Calculated properties

Formula  Symmetry  Case  Functional  Remark  Result  experiment
SSe₂Sn₂  Pm, monoclinic  -  HSE06 hybrid DFT  -  D(E) averaged from about 0.4 eV below to about 0.4 eV above EF 0.358 states/eV per atom  -
LiLaNBr  R3m  -  PET-OMAD-S+D3(BJ) (machine-learned potential)  -  single-crystal elastic constant C11 93.11 GPa; single-crystal elastic constant C12 46.45 GPa; single-crystal elastic constant C13 21.72 GPa; single-crystal elastic constant C33 78.88 GPa; single-crystal elastic constant C44 -1.22 GPa  -
NaLiSeO4  I-4  -  AFQMC  -  cohesive energy of the solid 3.886 eV/atom  -
MoN₂Ti  I4₁/amd, tetragonal  using the TiNbN₂ cell parameters  PBEsol+DMFT  -  largest local d moment surviving at long times in the paramagnet 0.286 μB; largest instantaneous d-electron local moment 1.707 μB; mass enhancement factor 1.254  -
MoO₆RbTe  P312, trigonal  -  OFR2  -  formation enthalpy -1.62 eV/atom  -
C54 Si₂Ti  -  -0.8% isotropic strain within the (100) plane  r2SCAN meta-GGA  -  average volume per atom 13.8 Å^3/atom  unstrained Si2Ti (Fddd): volume 14.14 Å³/atom (diffraction)
In2GaAlSe4  C2  +1.5% biaxial strain in the (001) plane  GLLB-SC  -  theoretical Eg^dir 2.657 eV  -
AuAlS2  P2/c  +1.5% uniaxial strain along [001]  PET-OMat-S+D3(BJ) (machine-learned potential)  without LO-TO splitting  highest phonon wavenumber at q = 0 (without LO–TO splitting) 437 cm-1  -
Zn4CuGaAs  P4/mmm  -  SevenNet-0 (machine-learned potential)  -  formation enthalpy 0.04 eV/atom  -
CoNiP  P4/nmm, tetragonal  -  N12  -  formation enthalpy -0.78 eV/atom  -
Al₅GaN₆  P3m1, trigonal  [0001] axis strained uniaxially by -3%  r2SCAN meta-GGA  -  mean strain normal to the load axis 0.504 %  -
As₂LaMgNi₂  P-3m1, trigonal  -  r2SCAN meta-GGA  -  basal-plane ρe-ph at room temperature 48.93 micro-ohm cm; phonon contribution to the c-axis resistivity at room temperature 43.32 micro-ohm cm; electron-phonon coupling constant λ 0.483; electronic mean free path ℓ at room temperature 4.042 nm  -
Al₄CaO₈Sr  F-43m, cubic  -  r2SCAN meta-GGA  -  average volume per atom 11.2 Å^3/atom  -
K2AuBr4  P4/mmm  -  HSE06 hybrid DFT  -  single-crystal elastic constant C44 4.53 GPa; isotropic Poisson ratio (VRH) 0.276; isotropic aggregate VP 2.161 km/s; S-wave velocity of the polycrystalline material 1.203 km/s; ΘD (elastic) 121.3 K  -
Si₂Zr  P6₄22, hexagonal  -  HISS+SOC  -  average volume per atom 16.3 Å^3/atom  Si2Zr (Cmcm): volume 16.71 Å³/atom (diffraction)
Ti2CuAl3  R-3m  +2.25% biaxial strain in the (11-20) plane  r2SCAN meta-GGA  -  D(E) averaged from about 0.2 eV below to about 0.2 eV above EF 0.459 states/eV per atom; electron spin polarization in an energy window around EF -43.91 %; largest local spin magnetic moment μ_spin 0.836 μB; elastic strain energy 13.29 meV/atom; mean in-plane stress (negative in compression) 6.009 GPa  -